DFT results

When PtSe6Sn2 in #164 is calculated with PBE+D3(BJ), the lattice parameter a is 3.818 Å, the lattice parameter c is 16.70 Å, the density ρ is 7.136 g cm⁻³, the mean nearest-neighbor separation is 2.661 Å, the minimum first-shell distance around Sn is 2.722 Å and the maximum distance from Sn to its first-shell neighbors is 2.727 Å.

When tetragonal strontium zirconate in #140 is calculated with DFT-PBE, the lattice parameter a is 5.810 Å, the lattice parameter c is 8.396 Å, the density ρ is 5.317 g cm⁻³, the mean nearest-neighbor separation is 2.208 Å, the minimum first-shell distance around O is 2.099 Å and the maximum distance from O to its first-shell neighbors is 2.108 Å. As measured, SrZrO3 (I4/mcm) has a = 5.85, c = 8.295 Å (tetragonal, high-temperature form, above 900 C) and a density of 5.3 g/cm³ (tetragonal perovskite, 1173 K, theoretical density).

We ran DFT-PBEsol on Ba2O6TiZr in #38 (+2% biaxial strain in the (001) plane) and found that its lattice parameter a is 8.249 Å, its unit-cell parameter b is 5.967 Å, its lattice parameter c is 5.812 Å, its density ρ is 5.917 g cm⁻³, its mean nearest-neighbor separation is 2.133 Å and its minimum first-shell distance around O is 1.845 Å.

When a nanosheet of Hf2S2Se4Zr is calculated with DFT-PBE, the lattice parameter a is 3.742 Å, the unit-cell parameter b is 19.43 Å, the mean nearest-neighbor separation is 2.612 Å, the geometric thickness (center to center of the outermost atoms) is 3.240 Å, the minimum first-shell distance around Hf is 2.540 Å and the maximum distance from Hf to its first-shell neighbors is 2.705 Å.

When AuCo4GaS8 in F-43m (at 2 GPa) is calculated with DFT-PBE, the lattice parameter a is 9.637 Å, the density ρ is 5.632 g cm⁻³, the mean nearest-neighbor separation is 2.261 Å, the minimum first-shell distance around Au is 2.401 Å, the maximum distance from Au to its first-shell neighbors is 2.401 Å and the volumetric strain is -1.746 %.

When MgO3Zn2 in #44 (+2.4% uniaxial strain along [001]) is calculated with DFT-PBEsol, the lattice parameter a is 3.206 Å, the unit-cell parameter b is 9.576 Å, the lattice parameter c is 4.645 Å, the density ρ is 4.729 g cm⁻³, the mean nearest-neighbor separation is 1.971 Å and the minimum first-shell distance around O is 1.964 Å.

When LaBiAl2O6 in R32 (+2% biaxial strain in the (0001) plane) is calculated with DFT-PBEsol, the lattice parameter a is 5.476 Å, the lattice parameter c is 12.89 Å, the density ρ is 7.409 g cm⁻³, the mean nearest-neighbor separation is 2.034 Å, the minimum first-shell distance around O is 1.928 Å and the maximum distance from O to its first-shell neighbors is 1.942 Å.

When Cu3NbS2Se2 in #35 is calculated with DFT (r2SCAN), the lattice parameter a is 7.763 Å, the unit-cell parameter b is 8.012 Å, the lattice parameter c is 5.572 Å, the density ρ is 4.846 g cm⁻³ and the mean nearest-neighbor separation is 2.352 Å.

When Al8Mo3 in #12 (-1% uniaxial strain along [010]) is calculated with DFT (r2SCAN), the lattice parameter a is 9.196 Å, the unit-cell parameter b is 3.595 Å, the lattice parameter c is 10.07 Å, the density ρ is 5.121 g cm⁻³, the mean nearest-neighbor separation is 2.613 Å and the minimum first-shell distance around Mo is 2.536 Å. In the lab, unstrained Al8Mo3 (monoclinic, C2/m) shows a density of 5.049 g/cm³ (phase stable above 1403 K, X-ray).

When TaNb2N3 in Immm is calculated with DFT-PBEsol, the lattice parameter a is 3.097 Å, the unit-cell parameter b is 4.377 Å, the lattice parameter c is 9.307 Å, the density ρ is 10.76 g cm⁻³ and the mean nearest-neighbor separation is 2.168 Å.

When cesium peroxide (CsO) in #71 (+2% uniaxial strain along [001]) is calculated with DFT-PBEsol, the lattice parameter a is 4.263 Å, the unit-cell parameter b is 6.338 Å, the lattice parameter c is 7.597 Å, the density ρ is 4.818 g cm⁻³, the mean nearest-neighbor separation is 2.208 Å and the minimum first-shell distance around Cs is 2.921 Å. When CsO (Immm) is measured, a = 4.322 Å (experimental cell quoted beside DFT, on the paper's own axes). When unstrained CsO (orthorhombic, Immm) is measured, the density is 4.7 g/cm³.

When epsilon-FeSi in P213 is calculated with DFT-PBE, the lattice parameter a is 4.464 Å, the density ρ is 6.267 g cm⁻³ and the mean nearest-neighbor separation is 2.286 Å. As measured, it has a = 4.48 Å (fersilicite) and a density of 6.1 g/cm³ (cubic, 298 K).

We ran DFT-PBEsol on Co2Fe4NiPt in #38 and found that its lattice parameter a is 2.706 Å, its unit-cell parameter b is 5.635 Å, its lattice parameter c is 12.12 Å, its density ρ is 10.69 g cm⁻³, its mean nearest-neighbor separation is 2.422 Å and its minimum first-shell distance around Co is 2.390 Å.

When N3Sc2Y in #164 is calculated with DFT-PBEsol, the lattice parameter a is 3.256 Å, the lattice parameter c is 7.974 Å, the density ρ is 5.008 g cm⁻³, the mean nearest-neighbor separation is 2.287 Å, the minimum first-shell distance around Y is 2.366 Å and the maximum distance from Y to its first-shell neighbors is 2.366 Å.

When MoSi6W2 in #21 (-1% biaxial strain in the (010) plane) is calculated with DFT-PBEsol, the lattice parameter a is 4.530 Å, the unit-cell parameter b is 7.976 Å, the lattice parameter c is 6.528 Å, the density ρ is 8.901 g cm⁻³, the mean nearest-neighbor separation is 2.533 Å and the minimum first-shell distance around W is 2.549 Å.

When CrMoO12W2 in #44 (at 8 GPa) is calculated with DFT-PBEsol, the lattice parameter a is 7.295 Å, the unit-cell parameter b is 7.315 Å, the lattice parameter c is 7.728 Å, the density ρ is 5.699 g cm⁻³, the mean nearest-neighbor separation is 1.764 Å and the minimum first-shell distance around Mo is 1.740 Å.

When NiSe in Fm-3m is calculated with DFT-PBEsol, the lattice parameter a is 4.902 Å, the density ρ is 7.761 g cm⁻³, the mean nearest-neighbor separation is 2.451 Å, the minimum first-shell distance around Se is 2.451 Å and the maximum distance from Se to its first-shell neighbors is 2.451 Å. In experiments on NiSe (mäkinenite (γ), R3m), the density is 7.22 g/cm³ (calculated from X-ray cell).

When NiPt3Si4 in #6 (-2% biaxial strain in the (010) plane) is calculated with DFT-PBE, the lattice parameter a is 5.390 Å, the unit-cell parameter b is 3.647 Å, the lattice parameter c is 5.829 Å, the density ρ is 10.96 g cm⁻³, the mean nearest-neighbor separation is 2.379 Å and the minimum first-shell distance around Pt is 2.350 Å.

When MoS2Se2V in #187 (+0.75% biaxial strain in the (0001) plane) is calculated with PBE+D3(BJ), the lattice parameter a is 3.241 Å, the lattice parameter c is 11.97 Å, the density ρ is 5.625 g cm⁻³, the mean nearest-neighbor separation is 2.444 Å, the minimum first-shell distance around Mo is 2.517 Å and the maximum distance from Mo to its first-shell neighbors is 2.517 Å.

We ran DFT-PBE on B3Cr15Ga2Ho2 in #166 and found that its lattice parameter a is 8.769 Å and its lattice parameter c is 12.77 Å.

We ran DFT-PBE on magnesium phosphide (Mg3P2) in #224 (-1.5% biaxial strain in the (111) plane) and found that its lattice parameter a is 5.977 Å, its density ρ is 2.098 g cm⁻³, its mean nearest-neighbor separation is 2.576 Å, its minimum first-shell distance around P is 2.571 Å, its maximum distance from P to its first-shell neighbors is 2.611 Å and its strain along the (111) plane normal is 0.844 %. As measured, unstrained Mg3P2 (Pn-3m) has a = 5.92 Å (diffraction). As measured, unstrained Mg3P2 (cubic, anti-Mn2O3 type, Ia-3) has a density of 2.06 g/cm³.

We ran DFT-PBE on BaCClNTe in #11 (-1.2% biaxial strain in the (100) plane) and found that its lattice parameter a is 6.097 Å, its unit-cell parameter b is 4.601 Å, its lattice parameter c is 10.13 Å, its density ρ is 3.867 g cm⁻³, its mean nearest-neighbor separation is 2.078 Å and its minimum first-shell distance around C is 1.183 Å.

When GaS6Ti2Tl in #25 is calculated with DFT-PBEsol, the lattice parameter a is 4.785 Å and the density ρ is 4.111 g cm⁻³.

We ran PBE+D3(BJ) on HfReS2Se2 in #156 (+1.5% biaxial strain in the (0001) plane) and found that its lattice parameter a is 3.482 Å, its lattice parameter c is 12.03 Å, its density ρ is 7.710 g cm⁻³, its mean nearest-neighbor separation is 2.523 Å, its minimum first-shell distance around Hf is 2.534 Å and its maximum distance from Hf to its first-shell neighbors is 2.660 Å.

When LaYTaNbO8 in P2 (+1.5% biaxial strain in the (001) plane) is calculated with DFT-PBEsol, the lattice parameter a is 5.266 Å, the unit-cell parameter b is 5.631 Å, the lattice parameter c is 5.314 Å, the density ρ is 6.683 g cm⁻³, the mean nearest-neighbor separation is 1.991 Å and the minimum first-shell distance around La is 2.383 Å.

We ran DFT (r2SCAN) on N2ScTi in #123 (at 10 GPa) and found that its lattice parameter a is 3.053 Å, its lattice parameter c is 4.304 Å, its density ρ is 5.003 g cm⁻³, its mean nearest-neighbor separation is 2.152 Å, its minimum first-shell distance around Ti is 2.152 Å and its maximum distance from Ti to its first-shell neighbors is 2.159 Å.

We ran DFT (r2SCAN) on Cd3SSeTe in P3m1 (+3% biaxial strain in the (0001) plane) and found that its lattice parameter a is 4.507 Å, its lattice parameter c is 10.48 Å, its density ρ is 5.189 g cm⁻³, its mean nearest-neighbor separation is 2.657 Å, its minimum first-shell distance around Se is 2.665 Å and its maximum distance from Se to its first-shell neighbors is 2.712 Å.

We ran DFT-PBE on A15 PbV3 in #223 (-1.6% uniaxial strain along [111]) and found that its lattice parameter a is 5.019 Å, its density ρ is 9.458 g cm⁻³, its mean nearest-neighbor separation is 2.584 Å, its minimum first-shell distance around V is 2.510 Å, its maximum distance from V to its first-shell neighbors is 3.151 Å and its mean ε_trans is 0.763 %. Measurements on unstrained PbV3 (Pm-3n) find a = 4.937 Å (diffraction).

When Sr2ZrTiO6 in I4/m (-0.75% biaxial strain in the (001) plane) is calculated with DFT-PBE, the lattice parameter a is 5.645 Å, the lattice parameter c is 8.202 Å, the density ρ is 5.215 g cm⁻³, the mean nearest-neighbor separation is 2.117 Å, the minimum first-shell distance around Zr is 2.088 Å and the maximum distance from Zr to its first-shell neighbors is 2.104 Å.

We ran rev-vdW-DF2 on MoNb3Se8 in #25 (+3% biaxial strain in the (010) plane) and found that its lattice parameter a is 3.519 Å, its unit-cell parameter b is 12.60 Å, its lattice parameter c is 6.100 Å, its density ρ is 6.177 g cm⁻³, its mean nearest-neighbor separation is 2.601 Å and its minimum first-shell distance around Mo is 2.574 Å.

When a nanosheet of nickel metavanadate (NiV2O6) is calculated with DFT-PBEsol, the lattice parameter a is 3.062 Å, the unit-cell parameter b is 9.666 Å, the mean nearest-neighbor separation is 1.718 Å, the geometric thickness (center to center of the outermost atoms) is 6.062 Å, the minimum first-shell distance around O is 1.641 Å and the maximum distance from O to its first-shell neighbors is 1.783 Å.

We ran DFT-PBEsol on half-Heusler NiSbZn (+0.5% uniaxial strain along [111]) and found that its lattice parameter a is 5.851 Å, its density ρ is 8.152 g cm⁻³, its mean nearest-neighbor separation is 2.532 Å, its minimum first-shell distance around Ni is 2.532 Å, its maximum distance from Ni to its first-shell neighbors is 2.539 Å and its mean ε_trans is -0.168 %.